Calculated properties

## 1T-niobium diselenide, (0001) biaxial strain, ε = -1.5%
r²SCAN+rVV10 results
volume per atom: 21.6 Å^3/atom
measured: unstrained NbSe2 (P-6m2): volume = 22.24 Å³/atom (diffraction)

## Cs2TlBiBr6 (space group Fm-3m), -1.5% biaxial strain in the (001) plane
PBE results
volume per atom: 43.1 Å^3/atom

## GaIn5N6 (space group P3m1), -3% [11-20] uniaxial strain
GFN1-xTB (tight binding) results
volume per atom: 16.4 Å^3/atom

## HfSi3C4 (space group R3m)
GFN1-xTB (tight binding) results
volume per atom: 12.5 Å^3/atom

## B3SbP4 (space group P-4m2)
GFN1-xTB (tight binding) results
volume per atom: 14.4 Å^3/atom

## ZrO2 (space group P42/nmc), -0.5% uniaxial strain along [110]
rigid-ion Morse (force field) results
remark: doubtful
volume per atom: 11.0 Å^3/atom
measured: unstrained ZrO2 (P42/nmc): volume = 11.16 Å³/atom (diffraction)

## CsGeI2Br (space group Pmmm), (001) biaxial strain, ε = +2%
PBE results
volume per atom: 41.8 Å^3/atom

## perovskite VSrO3, (110) biaxial strain, ε = -1.2%
PBEsol results
volume per atom: 10.9 Å^3/atom
measured: unstrained VSrO3 (Pm-3m): volume = 11.35 Å³/atom (diffraction)